chalcostibite copper antimony disulfide (-1% [001] uniaxial strain) was studied in DFT (r2SCAN), where its lowest optical phonon at the zone centre (negative if imaginary) equals 34.54 cm⁻¹, its mean lattice thermal conductivity at 300 K equals 3.255 W/(m K) and its mean lattice thermal conductivity at 300 K with a single isotope of each element equals 3.265 W/(m K). In experiments on unstrained CuSbS2 (Pnma), the thermal conductivity is 1.5 W/(m K) (300 K).
Within DFT (r2SCAN), Pd9MgZn2 in P-3m1, trigonal is found to have a volume of 14.7 Å³/atom.
Within WC, BeCdO2 in P-4m2, tetragonal (remark: doubtful: it includes the strain energy of another functional's geometry) is found to have an energy relative to the Pmn21 structure of 74.76 meV/atom.
ordered TaTiGe0.5Si0.5 in P4mm, tetragonal was studied in PET-OMat-S (machine-learned potential), where its bulk modulus equals 164 GPa.
HfSiO4 in P63mc was studied in hybrid DFT (HSE06), where its density equals 3.265 g/cm³, its mean distance to the nearest neighbour equals 1.670 Å, its lattice constant a equals 5.800 Å, its lattice constant c equals 9.448 Å and its mean distance from the Hf site to its 4 nearest neighbours equals 1.931 Å. Measurements on HfSiO4 (tetragonal, I41/amd) find a density of 7 g/cm³ (298 K).
Within rev-vdW-DF2, Sn2InN in R-3m is found to have a volume of 21.0 Å³/atom.
MoPd2 in R-3m was studied in hybrid DFT (HSE06), where its volume equals 14.9 Å³/atom.
Within DFT-PBEsol, PbSi3CGe3 in Pmm2, orthorhombic (under biaxial strain of +2.4% in the (100) plane) (remark: without LO-TO splitting) is found to have a highest zone-center phonon frequency of 705 cm-1.
Within DFT (r2SCAN), NbWAl in Imma, orthorhombic is found to have a formation energy of -0.13 eV/atom.
Zn2AsBr in P-4m2, tetragonal was studied in PET-OMAD-S (machine-learned potential), where its elastic constant C44 equals 18.75 GPa, its Poisson's ratio (Hill average) equals 0.319, its longitudinal speed of sound in a polycrystal equals 3.697 km/s, its transverse speed of sound in a polycrystal equals 1.905 km/s and its elastic Debye temperature equals 219.2 K.
Within hybrid DFT (HSE06), Al5P2AsN2 in I-4m2, tetragonal is found to have a formation energy of -0.76 eV/atom.
FePd3 in I4/mmm, tetragonal was studied in DFT-PBEsol, where its lowest optical phonon at the zone centre (negative if imaginary) equals 146.0 cm⁻¹.
Within PET-OMAD-S (machine-learned potential), ordered CdS0.25Se0.5Te0.25 in Amm2, orthorhombic is found to have a volume of 28.7 Å³/atom.
Li2ScAlO4 in I-42m, tetragonal was studied in TASK, where its mean electron effective mass equals 3.07 m_e.
La2TiTe in R-3m, rhombohedral was studied in hybrid DFT (HSE06) (remark: not the ground state; doubtful), where its volume equals 33.6 Å³/atom.
Al3AsSb2 in P-3m1, trigonal was studied in PET-MAD-S 1.6 (machine-learned potential), where its elastic constant C44 equals 43.08 GPa, its Poisson's ratio (Hill average) equals 0.304, its longitudinal speed of sound in a polycrystal equals 4.745 km/s, its transverse speed of sound in a polycrystal equals 2.518 km/s and its elastic Debye temperature equals 300.3 K.
Within hybrid DFT (HSE06), RbCd2BO3Cl2 in R32 is found to have a formation energy of -1.79 eV/atom.
zincblende beryllium sulphide (under biaxial strain of +1% in the (110) plane) was studied in hybrid DFT (HSE06), where its calculated band gap equals 4.11 eV. Experimentally, unstrained BeS (F-43m) has a band gap of 5.5 eV.
MgAl2GeN4 in I-42m, tetragonal was studied in DFT-PBEsol, where its bulk modulus equals 180 GPa.
Within SevenNet-l3i5 (machine-learned potential), NiIn2 in Fm-3m, cubic is found to have a shear modulus (Hill average) of 22.14 GPa, a Young's modulus (Hill average) of 60.59 GPa, an elastic constant C11 of 114.2 GPa, an elastic constant C12 of 57.85 GPa, an elastic constant C44 of 18.82 GPa and a Poisson's ratio (Hill average) of 0.368.
Within DFT-PBEsol, Rb2MgSiTe4 in I-42m, tetragonal is found to have an elastic constant C33 of 49.31 GPa, an elastic constant C44 of 8.44 GPa, a Poisson's ratio (Hill average) of 0.274, a longitudinal speed of sound in a polycrystal of 2.646 km/s, a transverse speed of sound in a polycrystal of 1.477 km/s and an elastic Debye temperature of 151.6 K.
Mg4ZnO5 in Immm was studied in rigid-ion Morse (force field), where its bulk modulus equals 172 GPa.
WV2 in Fd-3m, cubic was studied in mBEEF, where its volume equals 13.9 Å³/atom.
Within SevenNet-0 (machine-learned potential), LaCdAsO in P4/nmm, tetragonal (in the LaZnAsO lattice) is found to have a lowest optical phonon at the zone centre (negative if imaginary) of 52.68 cm⁻¹.
KLiZnTe2 in I-4m2, tetragonal was studied in hybrid DFT (HSE06), where its calculated band gap equals 2.36 eV.
Within DFT (r2SCAN), SrScAs in P4/nmm, tetragonal is found to have a resistivity times mean free path, ρλ (along c) of 25.42 10⁻¹⁶ Ω m².
Ag2CuPS4 in I-4 was studied in DFT (r2SCAN) (remark: without LO-TO splitting), where its highest zone-center phonon frequency equals 479 cm-1.
Within DFT-PBEsol, ZnPbP2 in I-42d, tetragonal ((001) biaxial strain, ε_∥ = +3%, ε_⊥ = 0) (remark: without LO-TO splitting) is found to have a highest zone-center phonon frequency of 302 cm-1.
CdSiPAs in I212121 was studied in DFT-PBEsol (remark: without LO-TO splitting), where its highest zone-center phonon frequency equals 459 cm-1.
Within DFT-PBEsol, HfSiC2 in Pmc21, orthorhombic (under biaxial strain of -1.2% in the (001) plane) is found to have an energy relative to the unstrained cell of 4.010 meV/atom and a mean in-plane stress, positive in tension of -4.207 GPa.
ordered BaAl2Si1.5Sn0.5 in P-4m2, tetragonal was studied in hybrid DFT (HSE06), where its lowest optical phonon at the zone centre (negative if imaginary) equals 56.95 cm⁻¹.
Within r²SCAN-L, TiMo3Si2C6 in P3m1, trigonal (+1.5% [0001] uniaxial strain) is found to have a density of states within about 0.4 eV of the Fermi level of 0.443 states/eV per atom, an energy relative to the unstrained cell of 2.622 meV/atom and a uniaxial stress, positive in tension of 4.577 GPa.